First-principles data

Within PBEsol, BiGaO3 [Pnma] is found to have a directional harmonic mean hole mass ⟨1/mh*⟩⁻¹ of 1.190 mₑ, an isotropic shear modulus μ (Hill approximation) of 73.90 GPa, a Young's modulus (Voigt–Reuss–Hill average) of 194.6 GPa, a Poisson's ratio (Hill) of 0.317 and a vL (polycrystal) of 5.443 km/s.

Within PBEsol, a neutral Te-on-Ti antisite in a sheet of TiGeTe4 (36-atom cell) (remark: doubtful) is found to have an E_vac − E_VBM of 4.34 eV.

A (001) slab of Sn2Se3 (tin sesquiselenide) [Pnma] (7.1 Å film) was studied in PET-OMAD-S (machine-learned potential), where its surface energy equals 0.11 J m⁻².

K2AgVCl6(10-10) surface [P-3m1] (5.9 Å film) was studied in PBEsol, where its work function Φ equals 4.46 eV.

Within r²SCAN, C substituting for N (next to 2 Mg, 3 Nb and 1 Sc) in MgScNb2N4 [P2/m] (1 in 16) (remark: doubtful: the cells may differ in a second way, such as a distortion that only some of them made, so their differences needn't come from the stated change) is found to have a substitutional energy of 1.53 eV.

The neutral fluorine vacancy (site 3 of 3) in Mn3ZnF8 [C222] (36-atom cell) was studied in HSE06 (remark: not the ground state), where its mean radial shift ⟨Δr⟩ of the defect's first neighbours (negative if inward) equals -0.093 Å and its largest atomic shift in the host crystal equals 0.251 Å.

Within r²SCAN, the neutral copper vacancy in SrPd3CuB [P6/mmm] (36-atom cell) is found to have a N(E) within ~0.4 eV of EF of 0.285 states/eV per atom.

A film, in (100) orientation, of HfTi2Al2 (about 7 Å thick (on the ordered crystal's own axes), with In for the outermost Al) was studied in HSE06, where its work function Φ equals 4.02 eV.

Within PBEsol, Mn3Ir(111) surface [Pm-3m] (4.1 Å film) (remark: doubtful: the cells may be in different spin or electronic states, so their differences needn't come from the stated change) is found to have a maximum site-projected spin moment of 0.000 Bohr magnetons.

O'3-sodium nickelate(100) surface (5.0 Å film) was studied in PBEsol, where its magnetization M equals 0.25 μB per atom.

The neutral carbon vacancy (site 3 of 6) in Al4Hf2ZrC6 [R3m] (52-atom cell, from the pure elements) was studied in mBEEF (remark: doubtful: it includes the strain energy of another functional's geometry), where its formation energy E_f equals 1.09 eV.

TiRh8(110) surface [I4/mmm] (22.8 Å film) was studied in HSE06, where its calculated band gap equals 0.00 eV.

Within mBEEF, InGa2BAs4(010) surface [Cm] (7.8 Å film) is found to have a calculated Eg (direct) of 1.373 eV.

Within r²SCAN, VMo2C2(11-20) surface [R-3m] (8.9 Å film) is found to have a surface energy of 3.01 J m⁻².

Cu2ZrS3 [P2_1/m] was studied in BEEF-vdW (remark: doubtful: it includes the strain energy of another functional's geometry), where its E_form equals -0.85 eV per atom.

Within r2SCAN+SOC, Ba substituting for Sr in SrLaCu2As2 [P-3m1] (1 in 4) is found to have a N(E) within ~0.4 eV of EF of 0.340 states/eV per atom.

A neutral indium-on-rhodium antisite in YRhPdIn [F-43m] (32-atom cell, from the pure elements) was studied in N12 (remark: doubtful: it includes the strain energy of another functional's geometry), where its formation energy E_f equals 0.90 eV.

Within r²SCAN, titanium replacing calcium (11-fold site) in Ca3SiO [Imma] (8.33% Ti) is found to have a lattice constant a of 6.660 Å, a length of lattice vector b of 9.109 Å, a length of lattice vector c of 6.666 Å, an average distance from the dopant site to its 2 nearest neighbors of 2.124 Å and a lattice volume change on a per-atom basis of -2.502 %.

Molybdenum replacing silicon in Mg2SiO4 (magnesium orthosilicate) [P-3m1] (1 in 6) was studied in r²SCAN, where its substitutional energy equals 4.95 eV.

RhTaO4(001) surface [P2/c] (5.1 Å film) was studied in HSE06, where its electron affinity (EA) equals 4.83 eV.

Within HSE06, Mo substituting for Y in M-YTaO4 [C2/c] (1 in 8) is found to have a lattice constant a of 6.949 Å, a length of lattice vector b of 10.97 Å, a length of lattice vector c of 5.016 Å, an average distance from the dopant site to its 8 nearest neighbors of 2.367 Å and a lattice volume change on a per-atom basis of -0.635 %.

Y7Pd2Se2 [Imm2] was studied in MS-PBEl, where its N(E) within ~0.4 eV of EF equals 0.852 states/eV per atom.

MgPdF4(010) surface [Cmmm] (10.0 Å film) was studied in SevenNet-l3i5 (machine-learned potential), where its surface energy equals 0.24 J m⁻².

Within PBEsol, LaVOSe2(010) surface [C2/m] (7.8 Å film) is found to have a surface energy of 0.88 J m⁻².

Sr6Sb3O2(101) surface [I4/mmm] (9.7 Å film) was studied in HISS, where its N(E) within ~0.2 eV of EF equals 0.660 states/eV per atom.

K2PdS2(100) surface [Immm] (7.2 Å film) was studied in r²SCAN, where its electron affinity (EA) equals 2.34 eV.

Within HSE06, BaIn2Te4 [I422] is found to have a calculated band gap of 1.62 eV.

A (10-10) slab of AgAlSe2 (silver aluminum diselenide) [R-3m] (6.4 Å film) was studied in HSE12, where its calculated Eg (direct) equals 0.996 eV. As measured, bulk AgAlSe2 (I-42d) has a band gap of 2.7 eV (powder, diffuse reflectance).

NbRh3(111) surface [Pm-3m] (11.1 Å film) was studied in HSE06, where its N(E) within ~0.2 eV of EF equals 0.691 states/eV per atom.

A neutral Cu-on-La antisite in LaCu2GaSn [P4/nmm] (30-atom cell, from the pure elements) was studied in PBEsol, where its formation energy E_f equals 3.99 eV.

Within MACE-MPA-0 (machine-learned potential), NiPd7Al8 [R3] is found to have a cell volume per atom of 14.4 Å^3/atom.

Within SG4, BaGe7P12 [R-3] is found to have an isotropic shear modulus μ (Hill approximation) of 35.37 GPa, a Young's modulus (Voigt–Reuss–Hill average) of 84.18 GPa, a C11 of 107.3 GPa and a C12 of 20.32 GPa.